Calculated properties

When triclinic bismuth chromite (P-1) is calculated with r2SCAN+U, the incompressibility is 88 GPa. We ran r2SCAN+rVV10 on monoclinic ScIn3Ti2Se10 (C2/m) and found that its incompressibility is 41 GPa. When hexagonal ordered Ga1.25Al1.75O4 (P63/mmc) is calculated with DFT (r2SCAN), the incompressibility is 158 GPa. When monoclinic SnAs2 (C2/m) is calculated with DFT (r2SCAN), the incompressibility is 31 GPa. When Cs2SnBrCl5 (I4mm) is calculated with DFT (r2SCAN), the incompressibility is 12 GPa. We ran r2SCAN+rVV10 on orthorhombic LiGa2AsTe2 (Cmc21) and found that its incompressibility is 41 GPa. Measurements on CeVO4 (zircon, I41/amd) find a bulk modulus of 118.9 GPa (high-pressure powder XRD). When monazite-type cerium orthovanadate is calculated with r2SCAN+U, the incompressibility is 106 GPa. We ran r2SCAN+rVV10 on triclinic Rb4Ge2Sb2OS7I2 (P1) and found that its incompressibility is 16 GPa. When orthorhombic LiMgGa10O16 (C2221) is calculated with DFT (r2SCAN), the incompressibility is 192 GPa. We ran r2SCAN+rVV10 on Nd2MgTiO6 (P21/c) and found that its incompressibility is 171 GPa. We ran r2SCAN+rVV10 on monoclinic KAuS (C2/m) and found that its incompressibility is 20 GPa. We ran DFT-PBEsol on tetragonal KCu4Te2S (P4/mmm) and found that its incompressibility is 42 GPa.